{"compound": "Sm₂Fe₁₇C₂", "space_group": "C2/m", "method": "PBE", "unit-cell edge length a [Å]": 9.632, "lattice constant b [Å]": 8.683, "unit-cell edge length c [Å]": 6.483, "lattice angle β of the conventional cell [deg]": 98.50}
{"compound": "AlCu", "space_group": "P-6m2", "system": "+1% [1-100] uniaxial strain", "method": "PBE", "unit-cell edge length a [Å]": 2.814, "unit-cell edge length c [Å]": 4.059, "D_calc [g/cm3]": 5.443, "mean nearest-neighbour distance [Å]": 2.593, "distance from aluminum to the closest atom in its first coordination shell [Å]": 2.593, "distance from Al to its farthest first-shell neighbor [Å]": 2.814, "observed": "unstrained AlCu (η, C2/m): density = 5.31 g/cm³"}
{"compound": "Zn2Hg2S2TeSe", "space_group": "Pm", "system": "-0.5% biaxial strain in the (001) plane", "method": "PBE", "unit-cell edge length a [Å]": 6.873, "lattice constant b [Å]": 4.202, "unit-cell edge length c [Å]": 7.355, "D_calc [g/cm3]": 6.274, "mean nearest-neighbour distance [Å]": 2.465, "distance from sulfur to the closest atom in its first coordination shell [Å]": 2.341}
{"compound": "ZrW₂TiSi₄", "space_group": "Pmm2", "system": "external pressure of 4 GPa", "method": "r2SCAN", "unit-cell edge length a [Å]": 3.178, "lattice constant b [Å]": 7.810, "unit-cell edge length c [Å]": 4.907, "D_calc [g/cm3]": 8.442, "mean nearest-neighbour distance [Å]": 2.569}
{"compound": "Ga₅As₃Sb₂", "space_group": "R3m", "system": "+1% equibiaxial strain in (0001)", "method": "PBE", "unit-cell edge length a [Å]": 4.246, "unit-cell edge length c [Å]": 51.22, "D_calc [g/cm3]": 5.089, "mean nearest-neighbour distance [Å]": 2.535, "distance from arsenic to the closest atom in its first coordination shell [Å]": 2.485, "distance from As to its farthest first-shell neighbor [Å]": 2.569}
{"compound": "GeSi₃O₈", "space_group": "C2", "system": "-1.5% equibiaxial strain in (001)", "method": "PBE", "unit-cell edge length a [Å]": 7.098, "lattice constant b [Å]": 7.095, "unit-cell edge length c [Å]": 7.105, "D_calc [g/cm3]": 2.644, "mean nearest-neighbour distance [Å]": 1.639, "distance from germanium to the closest atom in its first coordination shell [Å]": 1.753}
{"compound": "ZrMoN2", "space_group": "P-3m1", "method": "PBEsol", "unit-cell edge length a [Å]": 2.938, "unit-cell edge length c [Å]": 5.808, "D_calc [g/cm3]": 8.228, "mean nearest-neighbour distance [Å]": 2.207}
{"compound": "YAlO₃", "space_group": "R-3", "system": "external pressure of 4 GPa", "method": "PBEsol", "unit-cell edge length a [Å]": 5.180, "unit-cell edge length c [Å]": 14.16, "D_calc [g/cm3]": 4.962, "mean nearest-neighbour distance [Å]": 1.956, "distance from yttrium to the closest atom in its first coordination shell [Å]": 2.153, "distance from Y to its farthest first-shell neighbor [Å]": 2.352, "observed": "YAlO3 (orthorhombic perovskite, Pnma) at ambient pressure: density = 5.35 g/cm³"}
{"compound": "In₂Cr₄O₉", "space_group": "Pbam", "method": "PBE+U", "unit-cell edge length a [Å]": 7.616, "lattice constant b [Å]": 7.790, "unit-cell edge length c [Å]": 6.274}
{"compound": "Al₃GaO₆", "space_group": "Cm", "method": "PBEsol", "unit-cell edge length a [Å]": 11.96, "lattice constant b [Å]": 2.958, "unit-cell edge length c [Å]": 5.678, "D_calc [g/cm3]": 4.201, "mean nearest-neighbour distance [Å]": 1.800, "lattice angle β of the conventional cell [deg]": 103.8}
{"compound": "rock salt ZrN", "space_group": "Fm-3m", "method": "LDA", "unit-cell edge length a [Å]": 4.531, "D_calc [g/cm3]": 7.516, "mean nearest-neighbour distance [Å]": 2.265, "observed": "a = 4.56 Å (cubic, 298 K), density = 7.349 g/cm³ (NaCl type, X-ray density)"}
{"compound": "In₃Ga₃Al₂N₈", "space_group": "Cm", "method": "PBE", "unit-cell edge length a [Å]": 22.51, "lattice constant b [Å]": 3.319, "unit-cell edge length c [Å]": 5.766, "D_calc [g/cm3]": 5.738, "mean nearest-neighbour distance [Å]": 1.978, "lattice angle β of the conventional cell [deg]": 104.8}
{"compound": "TiSi", "space_group": "Cmmm", "method": "PBEsol", "unit-cell edge length a [Å]": 3.631, "lattice constant b [Å]": 4.106, "unit-cell edge length c [Å]": 3.786, "D_calc [g/cm3]": 4.470, "mean nearest-neighbour distance [Å]": 2.623, "distance from silicon to the closest atom in its first coordination shell [Å]": 2.623, "observed": "TiSi (orthorhombic, Pnma): density = 4.32 g/cm³ (theoretical density)"}
{"compound": "SnTeO₄", "space_group": "Cmmm", "system": "external pressure of 10 GPa", "method": "PBEsol", "unit-cell edge length a [Å]": 6.808, "lattice constant b [Å]": 6.822, "unit-cell edge length c [Å]": 3.271, "D_calc [g/cm3]": 6.783, "mean nearest-neighbour distance [Å]": 2.059, "distance from tellurium to the closest atom in its first coordination shell [Å]": 2.128}
{"compound": "GaTe", "system": "sheet", "method": "PBE", "unit-cell edge length a [Å]": 4.128, "mean nearest-neighbour distance [Å]": 2.589, "geometric thickness (center to center of the outermost atoms) [Å]": 5.025}
{"compound": "WMoS₄", "space_group": "R3m", "method": "PBE+D3(BJ)", "unit-cell edge length a [Å]": 3.155, "unit-cell edge length c [Å]": 36.07, "D_calc [g/cm3]": 6.539, "mean nearest-neighbour distance [Å]": 2.403}
{"compound": "In₂AlGaO₆", "space_group": "Cm", "method": "PBEsol", "unit-cell edge length a [Å]": 12.91, "lattice constant b [Å]": 3.197, "unit-cell edge length c [Å]": 5.960, "D_calc [g/cm3]": 5.818, "mean nearest-neighbour distance [Å]": 1.873, "lattice angle β of the conventional cell [deg]": 101.5}
{"compound": "ScTaSb₂Cl₂", "space_group": "P2/m", "system": "external pressure of 6 GPa", "method": "PBE+D3(BJ)", "unit-cell edge length a [Å]": 6.234, "lattice constant b [Å]": 3.066, "unit-cell edge length c [Å]": 6.485, "D_calc [g/cm3]": 7.257, "mean nearest-neighbour distance [Å]": 2.599, "distance from chlorine to the closest atom in its first coordination shell [Å]": 2.488}
{"compound": "K₃TaNb₂O₉", "space_group": "Cm", "system": "+1% equibiaxial strain in (100)", "method": "PBEsol", "unit-cell edge length a [Å]": 5.622, "lattice constant b [Å]": 5.714, "unit-cell edge length c [Å]": 12.08, "D_calc [g/cm3]": 5.377, "mean nearest-neighbour distance [Å]": 2.087, "distance from oxygen to the closest atom in its first coordination shell [Å]": 1.903}
{"compound": "kalininite (ZnCr₂S₄)", "system": "AFM stacking of FM (001) layers", "method": "PBE", "unit-cell edge length a [Å]": 10.01, "D_calc [g/cm3]": 3.944, "mean nearest-neighbour distance [Å]": 2.359, "observed": "ZnCr2S4 (H1_1 (spinel type), Fd-3m): a = 9.94 Å (diffraction); ZnCr2S4 (kalininite, spinel, Fd-3m): density = 4.045 g/cm³ (natural mineral with minor Cu, V and Sb, calculated from X-ray cell)"}
{"compound": "anti-rutile Ti₂N", "method": "PBEsol", "unit-cell edge length a [Å]": 4.904, "unit-cell edge length c [Å]": 3.004, "D_calc [g/cm3]": 5.046, "mean nearest-neighbour distance [Å]": 2.058, "observed": "a = 4.945, c = 3.034 Å (diffraction), density = 4.91 g/cm³ (X-ray density)"}
{"compound": "In3SbBi2", "space_group": "Pmm2", "system": "-1% biaxial strain in the (001) plane", "method": "PBEsol", "unit-cell edge length a [Å]": 4.756, "lattice constant b [Å]": 14.55, "unit-cell edge length c [Å]": 4.947, "D_calc [g/cm3]": 8.577, "mean nearest-neighbour distance [Å]": 3.049, "distance from antimony to the closest atom in its first coordination shell [Å]": 3.019}
{"compound": "CdHgBe3Se5", "space_group": "Imm2", "system": "+2.4% uniaxial strain along [100]", "method": "PBE", "unit-cell edge length a [Å]": 3.966, "lattice constant b [Å]": 3.870, "unit-cell edge length c [Å]": 28.77, "D_calc [g/cm3]": 5.528, "mean nearest-neighbour distance [Å]": 2.362, "distance from mercury to the closest atom in its first coordination shell [Å]": 2.672}
{"compound": "In3GaTeSe3", "space_group": "P3m1", "method": "PBE+D3(BJ)", "unit-cell edge length a [Å]": 4.044, "unit-cell edge length c [Å]": 16.60, "D_calc [g/cm3]": 5.500, "mean nearest-neighbour distance [Å]": 2.650, "distance from indium to the closest atom in its first coordination shell [Å]": 2.620, "distance from In to its farthest first-shell neighbor [Å]": 2.801}